Formula  Space group  Case  Theory  Calculated E_g [eV]  measured
wurtzite GaP  P63mc  +0.8% uniaxial strain along [11-20]  HSE06 hybrid DFT  2.11  GaP (wurtzite, P63mc): band gap = 2.13 eV (nanostructure, 4 K)
CoTeI  Pmmn  +2.4% uniaxial strain along [100], other dimensions held  HSE06 hybrid DFT  0.00  -
In4NAs3  P3m1  under 4.5 GPa  TM  0.00  -
Mg3Zn2O5  R-3m  -0.8% biaxial strain in the (0001) plane  GAM  2.89  -
Zr3Nb3Ir2  R32  with the lattice vectors of Ti3Nb3Ir2  DFT-LDA  0.00  -
NaZnAs  P-6m2  -  HSE06 hybrid DFT  0.84  -
HfTaGaC  P-3m1  +0.5% equibiaxial strain in (11-20)  r2SCAN+SOC  0.00  -
ZrPt2S5Se  P3m1  on the lattice of TiPt2S5Se  HSE06+D3(BJ)  0.15  -
Au2CaGeSe2Te2  C2  with the lattice vectors of Au2CaSiSe2Te2  SCAN  0.00  -
Be2Zn3SSe4  R3m  -  OFR2  2.15  -
YCo2Ge2  Fmmm  -  DFT-LDA  0.00  -
RbK2TlBr4  P2/m  +3.6% equibiaxial strain in (001)  RS-DDH+SOC  5.69  -
MgCdGe2P3As  P1  +3% uniaxial strain along [010]  HSE06 hybrid DFT  1.80  -
BeZnCd2S2Se2  Pm  -  MS0  2.06  -
Nb3Mo2Co  P4/mmm  -  HSE12  0.00  -
GaAlS2Se  Cm  +1.2% uniaxial strain along [010]  DD-PBE0  3.08  -
MgZnS2  R3m  -3% equibiaxial strain in (0001)  DSH  4.46  -
BaSr3Co2Pd2N2  Fmmm  +0.5% equibiaxial strain in (010)  DFT (PBEsol)  0.00  -
LaNdIn2O2  Imma  -  r2SCAN meta-GGA  0.00  -
K3MgCdBiO6  C2  with the lattice vectors of K3MgCoBiO6  rev-vdW-DF2  1.72  -
scheelite-type PbMoO4  -  under 12 GPa  HSE06 hybrid DFT  2.84  -
Bi2VSbO8  I-4  under 10 GPa  r2SCAN+D3(BJ)-ATM  2.40  -
B6P2AsSb3  P3m1  -  DFT (PBEsol)  0.00  -
MgHgZn2S4  R3m  +1.2% equibiaxial strain in (0001)  DD-RSH-CAM  2.46  -